r²SCAN+rVV10 run on trigonal Zn3Mn2Sb4 (P-3m1, no. 164) finished: volume per atom = 22 Å³/atom
r²SCAN+rVV10 run on orthorhombic Ta7P (Cmcm, no. 63), non-spin-polarized finished: volume per atom = 17 Å³/atom
r²SCAN+U run on monoclinic FeBiSr2O6 (C2/m, no. 12) finished: volume per atom = 13 Å³/atom
r²SCAN run on tetragonal Ni3Co3Mo (P4mm, no. 99) finished: volume per atom = 11 Å³/atom
r²SCAN run on CaMgRh2O5 (Pbam) finished: volume per atom = 11 Å³/atom
r²SCAN run on hexagonal GaCo6Ge (P-6m2, no. 187) finished: volume per atom = 11 Å³/atom
r²SCAN+rVV10 run on cubic CdRuSc2 (Pm-3m, no. 221) finished: volume per atom = 19 Å³/atom
r²SCAN+rVV10 run on cubic BaCl2 (Fm-3m, no. 225) finished: volume per atom = 32 Å³/atom [observed: volume = 32.95 Å³/atom (diffraction)]